Formula  Space group  System  experiment  Method  Remark  Result
GeH2  P43212  +3.38% shear strain between [100] and [001]  -  DFT (LDA)  -  computed band-gap energy 0.88 eV
ZrSi4C5  P3m1  -  -  GFN1-xTB (tight binding)  -  computed band-gap energy 0.78 eV
Ca2ZnN2  I4/mmm  -1.2% uniaxial strain along [110]  unstrained Ca2ZnN2 (I4/mmm): a = 3.583, c = 12.658 Å (diffraction)  DFT-PBE  -  unit-cell parameter a 3.579 Å; unit cell dimension c 12.61 Å; calculated density 3.570 g/cc; average nearest-neighbor distance ⟨dNN⟩ 2.066 Å; shortest bond length from Ca to its first coordination sphere 2.405 Å; longest Ca–neighbour distance in the first coordination sphere 2.559 Å
Li2Mn3BiO8  R-3m  -  -  DFT-r2SCAN  -  magnetic moment 0.00 μB per atom
arsenious sulfide  C2/m  on the lattice of As2Se3  -  revPBE+D3(BJ)  -  softest optical mode frequency at q = 0 (negative if unstable) 55.94 1/cm
W2S3Se  -  sheet  -  DFT-r2SCAN  -  electron effective mass 0.31 m0
PbZnSnSe4  I-4  -  -  r2SCAN+rVV10  -  E_f -0.46 eV per atom
AlCu  R-3m  -3% biaxial strain in the (0001) plane  unstrained AlCu (C2/m): volume 14.03 Å³/atom (diffraction)  DFT-PBEsol  -  mean atomic volume 12.7 Å3/atom
GaAl6N7  R3m  -3% biaxial strain in the (0001) plane  -  DFT-PBEsol  -  unit-cell parameter a 3.014 Å; unit cell dimension c 53.91 Å; calculated density 3.871 g/cc; average nearest-neighbor distance ⟨dNN⟩ 1.866 Å; shortest bond length from Ga to its first coordination sphere 1.892 Å; longest Ga–neighbour distance in the first coordination sphere 1.940 Å
CuZr  Cm  +0.5% biaxial strain in the (001) plane  -  EAM (force field)  doubtful: it relaxed to a cell whose proportions differ from the given one's by over 8%  mean atomic volume 18.3 Å3/atom
Ni3Ag  Cmmm  -  -  EAM (force field)  -  softest optical mode frequency at q = 0 (negative if unstable) 55.47 1/cm
Cs2AuInBr6  Fm-3m  at 2 GPa  -  B3LYP  doubtful: the k-mesh, or the interpolation on it, may be too coarse  computed direct band gap 0.644 eV
Cu2InGaSe4  I-4  -  -  DFT-r2SCAN  -  unit-cell parameter a 5.702 Å; unit cell dimension c 11.40 Å; calculated density 5.622 g/cc; average nearest-neighbor distance ⟨dNN⟩ 2.441 Å
Ba2OsAlO6  Fm-3m  -  -  DFT-r2SCAN  not the ground state  Hill shear modulus 101.0 GPa; isotropic Young's modulus in the Voigt–Reuss–Hill (VRH) scheme 255.4 GPa; second-order elastic constant C11 271.4 GPa; second-order elastic constant C12 135.0 GPa; second-order elastic constant C44 131.5 GPa; ν_VRH 0.264
silver lanthanum double tungstate  C2/m  -  -  HSE06@PBE  -  computed band-gap energy 4.71 eV
Cd4SSeTe2  Pm  +3% biaxial strain in the (001) plane  -  DFT-PBEsol  without LO-TO splitting  maximum zone-center phonon frequency (no LO-TO splitting) 246 1/cm
carborundum  P-6m2  -  SiC (β, F-43m): formation enthalpy -65.27 kJ/mol (298.15 K)  PET-MAD-S 1.6 (machine-learned potential)  doubtful: it includes the strain energy of another functional's geometry  E_f 0.18 eV per atom
GaN5O14  I-4  -  -  DFT (LDA)  -  computed band-gap energy 1.59 eV
YScPt2Ga10  Pmmm  -  -  DFT-PBEsol  doubtful: it includes the strain energy of another functional's geometry  E_f -0.57 eV per atom
orthorhombic ZnSb  Pbca  -2% uniaxial strain along [100]  -  DFT-HSE06  -  computed direct band gap 1.034 eV
NbW2Mo  Pmmm  -  -  RPBE  -  mean density of states in a window of roughly ±0.2 eV centred on EF 0.428 states/eV per atom; Fermi velocity averaged over the Fermi surface 7.370 10⁵ m/s
HfTiGeSi3  C2  +0.5% uniaxial strain along [100]  -  DFT-r2SCAN  -  mean density of states in a window of roughly ±0.2 eV centred on EF 0.320 states/eV per atom
HfTaNb2N4  P-6m2  P-6m2 order with 20% unlike pairs  -  PET-OMat-S (machine-learned potential)  -  bulk modulus B0 315 GPa
Co2PtCu4  R3m  -  -  DFT-PBE  -  magnetic moment 0.50 μB per atom